First-principles data

## Tl2Ga2Se3Te (space group R3m)
r2SCAN+D3(BJ) results
lattice parameter along the a axis: 3.989 Å
lattice parameter c: 49.94 Å

## perovskite CsCdF3, Al at the Cd position (Al_Cd), 1 in 7
PBEsol results
lattice parameter along the a axis: 4.440 Å
average nearest-neighbor distance at the 6-coordinate dopant site: 1.853 Å

## TlGaSSe (space group P-6m2), Pb at the Ga position (Pb_Ga), 5.56% Pb
rVV10 results
lattice parameter along the a axis: 3.962 Å
lattice parameter c: 16.17 Å
average nearest-neighbor distance at the 4-coordinate dopant site: 3.034 Å
volume change per atom: 1.178 %

## Cs3ZnBr5 (space group I4/mcm)
PBEsol results
lattice parameter along the a axis: 9.537 Å
lattice parameter c: 15.00 Å
lab value: a = 9.633, c = 15.141 Å (X-ray diffraction)

## Fe3Sn (space group Fm-3m)
PBEsol results
lattice parameter along the a axis: 5.914 Å
volumetric mass density: 9.193 g/cm^3
avg. NN distance r_NN: 2.561 Å
smallest interatomic separation: 2.561 Å

## HgSO4 (space group Pmn2_1)
PBEsol results
lattice parameter along the a axis: 6.564 Å
b lattice parameter: 4.820 Å
lattice parameter c: 4.871 Å
lab value: a = 6.581, b = 4.785, c = 4.821 Å (diffraction, on the paper's own axes)

## Ag2InGaS4 (space group I-4)
PBE results
lattice parameter along the a axis: 5.845 Å
lattice parameter c: 11.07 Å

## rock-salt KCl (space group Fm-3m), Cs at the K position (Cs_K), 1 in 16
r²SCAN results
lattice parameter along the a axis: 6.345 Å
average nearest-neighbor distance at the 6-coordinate dopant site: 3.321 Å
volume change per atom: 2.653 %

## BaSr3Cu2O6 (space group C2), Li at the Cu position (Li_Cu) (site 1 of 2), 25% Li
PBEsol results
lattice parameter along the a axis: 5.321 Å
b lattice parameter: 12.70 Å
lattice parameter c: 5.307 Å
average nearest-neighbor distance at the 4-coordinate dopant site: 2.066 Å
volume change per atom: -0.157 %

## C15 ScAl2 (space group Fd-3m), Hf at the Sc position (Hf_Sc), 25% Hf
r²SCAN results
lattice parameter along the a axis: 7.519 Å
average nearest-neighbor distance at the 16-coordinate dopant site: 3.142 Å
volume change per atom: -1.489 %

## molybdenite (MoS2) (space group P6_3/mmc), As at the S position (As_S), under +2% of biaxial strain in the (0001) plane, 6.25% As
PBE+D3(BJ) results
lattice parameter along the a axis: 3.211 Å
lattice parameter c: 11.83 Å
average nearest-neighbor distance at the 3-coordinate dopant site: 2.532 Å
volume change per atom: -1.327 %

## ordered Ge1.5Si1.5N4 (space group R-3m)
PBE results
lattice parameter along the a axis: 5.676 Å
lattice parameter c: 13.99 Å

## Ga2Al5 (space group R-3m), Pb at the Al position (Pb_Al) (site 2 of 3), 20% Pb
PBE results
lattice parameter along the a axis: 3.162 Å
lattice parameter c: 48.59 Å
average nearest-neighbor distance at the 12-coordinate dopant site: 3.253 Å
volume change per atom: 17.82 %

## GeSb2Te4 (space group R-3m), Bi at the Ge position (Bi_Ge), 1 in 4
r²SCAN results
lattice parameter along the a axis: 4.348 Å
lattice parameter c: 39.20 Å
average nearest-neighbor distance at the 6-coordinate dopant site: 3.123 Å
volume change per atom: 2.353 %

## 2H-SiC, B at the C position (B_C), 1 in 18
r²SCAN results
lattice parameter along the a axis: 3.084 Å
lattice parameter c: 5.082 Å
average nearest-neighbor distance at the 4-coordinate dopant site: 1.938 Å
volume change per atom: 1.320 %

## La3Al11 (space group C2/m)
PBEsol results
lattice parameter along the a axis: 13.73 Å
b lattice parameter: 10.06 Å
lattice parameter c: 4.401 Å

## TiSnS4, sheet
r²SCAN results
lattice parameter along the a axis: 3.545 Å
b lattice parameter: 6.255 Å
avg. NN distance r_NN: 2.476 Å
separation of the outermost nuclei along the surface normal: 2.876 Å
mean bond length at the Ti site for 6-fold coordination: 2.462 Å

## Sc4Y2O9 (space group R3), N substituting for O (site 3 of 5), 5.56% N
PBEsol results
lattice parameter along the a axis: 5.965 Å
lattice parameter c: 17.17 Å
average nearest-neighbor distance at the 3-coordinate dopant site: 2.348 Å
volume change per atom: 0.344 %

## PbSiC2 (space group P-4m2)
PBEsol results
lattice parameter along the a axis: 3.359 Å
lattice parameter c: 4.852 Å
volumetric mass density: 7.864 g/cm^3
avg. NN distance r_NN: 2.007 Å
mean bond length at the C site for 4-fold coordination: 2.083 Å

## Ge15Si (space group Pm)
PBE results
lattice parameter along the a axis: 7.022 Å
b lattice parameter: 4.059 Å
lattice parameter c: 13.31 Å
∠(a, c) of the conventional cell: 90.01 deg

## MnPtGa (space group P6_3/mmc), Ti at the Mn position (Ti_Mn), 8.33% Ti
LDA results
lattice parameter along the a axis: 4.270 Å
lattice parameter c: 5.232 Å
average nearest-neighbor distance at the 14-coordinate dopant site: 2.772 Å
volume change per atom: 0.345 %

## ZrSSe (space group C2/m)
r2SCAN+D3(BJ) results
lattice parameter along the a axis: 13.60 Å
b lattice parameter: 3.730 Å
lattice parameter c: 6.449 Å
volumetric mass density: 4.627 g/cm^3
avg. NN distance r_NN: 2.596 Å
∠(a, c) of the conventional cell: 117.4 deg

## B2NP (space group P3m1)
PBE results
lattice parameter along the a axis: 2.898 Å
lattice parameter c: 4.873 Å

## Mg2BeCd2Te5 (space group R3m), As substituting for Te (site 2 of 5), 20% As
PBE results
lattice parameter along the a axis: 4.381 Å
lattice parameter c: 56.29 Å
average nearest-neighbor distance at the 4-coordinate dopant site: 2.687 Å
volume change per atom: -4.817 %